r2SCAN meta-GGA run on TaMn3Ni12 in Im-3m, (111) surface finished: specific surface energy = 2.30 J/m^2
Boltzmann equation in r2SCAN run on tetragonal GaTlTe2 in I4/mcm finished: mean fractional phonon linewidth at T = 300 K from r²SCAN Boltzmann transport calculations = 17.27 %
r2SCAN+rVV10 run on tetragonal Ca2Ba2P2O in I4/mmm finished: theoretical density = 4.04 g/cc, decomposition energy ΔEd (compound minus competing phases) = -67 meV per atom, cohesive energy (E_coh) = 4.63 eV per atom
DFT-LDA run on tetragonal BiNbTi2(201) surface in P4_2/mmc finished: specific surface energy = 1.71 J/m^2
r2SCAN meta-GGA run on tetragonal Mo2Ta in I4/mmm finished: hyperbolic bandwidth = 0.00 eV, metric chroma (C*) = 4, CIELAB L* = 79, a* (redness/greenness) = 3, b* component in CIE L*a*b* color space = -3, smallest eigenvalue of the plasma frequency tensor = 6.58 eV
r2SCAN meta-GGA run on orthorhombic LiSi2N3 in Cmc2_1 finished: highest principal lattice thermal conductivity (LTC) at 300 K from an r2SCAN phonon BTE calculation = 70.00 W m-1 K-1
HSE06 hybrid DFT run on GdAl22O34 in P-1 finished: theoretical fundamental gap including spin–orbit effects = 1.41 eV
r2SCAN+rVV10 run on Cd2TeSe in R3m finished: lattice contribution to the thermal conductivity along a at 300 K (Boltzmann transport, r2SCAN functional) = 3.44 W m-1 K-1, phonon thermal conductivity along b at 300 K from r²SCAN Boltzmann transport calculations = 3.44 W m-1 K-1, κL,c(300 K) from DFT (r2SCAN) + phonon BTE = 3.43 W m-1 K-1, mean free path above which phonons carry half of the heat at 300 K (Boltzmann transport, r²SCAN) = 85.7 nm, isotopically pure average lattice thermal conductivity at 300 K (r2SCAN, BTE) = 3.47 W m-1 K-1, r2SCAN BTE 4ph share of heat-carrying phonon scattering at T = 300 K = 31.9 %
r2SCAN meta-GGA run on Cu2BeSiTe4 in I-42m finished: theoretical EP at the smallest direct gap = 1.39 eV
r2SCAN+rVV10 run on trigonal In2Sb4Se9(0001) surface in P-3c1 finished: specific surface energy = 0.21 J/m^2
r2SCAN+rVV10 run on cubic TcRb2Br6 in Fm-3m finished: maximum magnetic moment on an individual atom = 2.20 μ_B, saturation magnetisation μ_0M_s = 0.00 T, FM stabilisation energy against the most favourable competing order = -13 meV per magnetic atom
r2SCAN meta-GGA run on Ca2Tl2N in P-3m1 finished: electron-phonon resistivity at 300 K = 77.3 μΩ cm
r2SCAN's bands fitted to HSE06's (with spin-orbit coupling) run on rhombohedral Mg4RbP3 in R-3m finished: HSE06 band gap of the underlying bands, including spin–orbit coupling = 1.86 eV
anisotropic Eliashberg theory in r2SCAN run on orthorhombic Pd3B in Pnma finished: anisotropic Migdal–Eliashberg critical temperature Tc (r²SCAN, SOC-corrected where applicable) = 0.0 K
HSE06 hybrid DFT run on triclinic Ti6BaO13 in P-1 finished: volume per atom = 11.5 A^3/atom [expt.: volume 11.44 Å³/atom (diffraction)]
AMSET without the carriers' screening of phonons (r2SCAN's bands fitted to HSE06's, with spin-orbit coupling) run on tetragonal AlCu2BSe4 in I-4 finished: fraction of hole scattering due to polar phonons in the pure crystal at 600 K = 96 %, AMSET p-type PF_best/PF_worst at 600 K and the optimal doping for the best axis = 1.2, doping-optimised p-type AMSET power factor along the most favourable axis at 600 K = 21.6 μW/(cm K²), p-type conductivity at p = 10¹⁹ cm⁻³ and 600 K (AMSET) = 36 S/cm, AMSET-calculated mobility at 600 K for a hole concentration of 10¹⁹ cm⁻³ = 23 cm²/Vs
r2SCAN meta-GGA run on cubic AgNi3N in Pm-3m finished: volume per atom = 10.9 A^3/atom
HSE06 hybrid DFT run on monoclinic PtTeO4 in C2/c finished: theoretical electronic band gap = 2.05 eV
r2SCAN meta-GGA run on tetragonal InPd2Sm2 in P4/mbm finished: r2SCAN plasma frequency = 3.77 eV, 300 K resistivity of 8-nm-wide square nanowires calculated with the r²SCAN functional = 48.8 μΩ cm, electrical resistivity due to phonon scattering at 77 K, calculated with Ziman's formula and the r2SCAN functional = 8.42 μΩ cm, Drude relaxation time at 300 K (r2SCAN) = 8.7 fs, phonon-limited temperature coefficient of resistivity α (r2SCAN, 300 K) = 0.343 % per K, electrical resistivity anisotropy ratio (max/min) = 1.05
HSE06 hybrid DFT run on rhombohedral MoCu6O8 in R-3 finished: K_HSE06 = 161 GPa, shear modulus (HSE06) = 43 GPa, Young's modulus E from the HSE06 hybrid functional = 117 GPa
r2SCAN+rVV10, with independent particles run on orthorhombic Ag2AsSe3 in Imm2 finished: optical constant k of the film at 193 nm = 1.61, index of refraction of the film at 193 nm = 2.13, film thickness required to reach an optical density of 3 at 193 nm = 65 nm
HSE06 hybrid DFT run on BaZnOSe in Cmcm finished: formation energy = -1.88 eV per atom
PBE0 run on B2 SrO finished: theoretical electronic band gap = 5.06 eV [expt.: SrO (Fm-3m): band gap 5.7 eV]
r2SCAN+rVV10 run on tetragonal Bi2Sn2Cs(001) surface in I4/mmm finished: specific surface energy = 0.26 J/m^2
AMSET (on r2SCAN's bands) run on cubic BaPo in Fm-3m finished: electron drift mobility in the photodiode = 33.6 cm²/Vs, photodiode hole mobility μh = 32.9 cm²/Vs
r2SCAN meta-GGA run on trigonal ordered Mg0.2Zn0.8Se in P3m1 finished: highest principal lattice thermal conductivity (LTC) at 300 K from an r2SCAN phonon BTE calculation = 13.62 W m-1 K-1
r2SCAN+rVV10 run on trigonal Ca2BaSb2(20-21) surface in P-3m1 finished: specific surface energy = 0.64 J/m^2
r2SCAN meta-GGA run on tetragonal ZnNd2BaS5 in I4/mcm finished: lattice contribution to the thermal conductivity along a at 300 K (Boltzmann transport, r2SCAN functional) = 1.43 W m-1 K-1, phonon thermal conductivity along b at 300 K from r²SCAN Boltzmann transport calculations = 1.43 W m-1 K-1, κL,c(300 K) from DFT (r2SCAN) + phonon BTE = 1.37 W m-1 K-1, mean free path above which phonons carry half of the heat at 300 K (Boltzmann transport, r²SCAN) = 19.0 nm, isotopically pure average lattice thermal conductivity at 300 K (r2SCAN, BTE) = 1.42 W m-1 K-1, r2SCAN BTE 4ph share of heat-carrying phonon scattering at T = 300 K = 8.4 %
HSE06 hybrid DFT run on orthorhombic InZnAgSe3 in C222_1, carriers: holes finished: smallest principal hole effective mass (HSE06) = 0.51 m₀, HSE06-calculated hole mass mh along the highest-mass direction = 0.85 m₀, assured HSE06 hole DOS effective mass = 0.60 m₀, Nv*K* for holes (HSE06) = 0.9, assured p-type complexity factor at the HSE06 level = 0.9, smallest HSE06-calculated vertical energy distance from the hole band to the next band near the VB edge = 0.03 eV
DD-RSH-CAM with spin-orbit coupling run on orthorhombic Ag2SiTe2Se in Cmc2_1 finished: theoretical electronic band gap = 1.22 eV
r2SCAN+rVV10 run on rhombohedral SnIn4Se8 in R3m finished: highest principal lattice thermal conductivity (LTC) at 300 K from an r2SCAN phonon BTE calculation = 1.78 W m-1 K-1
r2SCAN meta-GGA run on tetragonal MgCe4N5 in I4/m finished: theoretical electronic band gap = 0.00 eV